Simulation summary

Task: estimate the HSE06 hybrid DFT result for NiIn₂ (P4/mmm, No. 123) (remark: without LO-TO splitting).
Answer: highest-frequency Γ mode without LO–TO splitting 208 cm^-1

Task: estimate the r2SCAN+D4 result for BaCaCO₃F₂ (P6₃/mmc, No. 194) (remark: without LO-TO splitting).
Answer: highest-frequency Γ mode without LO–TO splitting 1479 cm^-1

Q: What does DFT (PBEsol) give for Zr₃Pt₂NiGa₃ (P6̄2m, No. 189) (remark: without LO-TO splitting)?
A: The highest-frequency Γ mode without LO–TO splitting is 242 cm^-1.

Q: What does DFT (PBEsol) give for KNa₂BiBr₆ (R3, No. 146) (+1.6% biaxial strain in the (0001) plane) (remark: without LO-TO splitting)?
A: The highest-frequency Γ mode without LO–TO splitting is 160 cm^-1.

Q: What does AM05 give for BaCa₄Cd (P4/mmm, No. 123) (remark: without LO-TO splitting)?
A: The highest-frequency Γ mode without LO–TO splitting is 176 cm^-1.

Task: estimate the PET-OMat-S+D3(BJ) (machine-learned potential) result for Sn₃Pt₂S₈Se₂ (P3m1, No. 156) (-0.5% uniaxial strain along [11-20]) (remark: without LO-TO splitting).
Answer: highest-frequency Γ mode without LO–TO splitting 348 cm^-1

Task: estimate the DFT (PBEsol) result for Ga₃BN₃P (P3m1, No. 156) (remark: without LO-TO splitting).
Answer: highest-frequency Γ mode without LO–TO splitting 906 cm^-1

Q: What does DFT (PBEsol) give for monoclinic wolframite-type cupric tungstate (remark: not the ground state; without LO-TO splitting)?
A: The highest-frequency Γ mode without LO–TO splitting is 865 cm^-1.
When CuWO4 (P-1) is measured, the highest zone-centre phonon is 905.9 cm⁻¹ (single crystal, Raman scattering).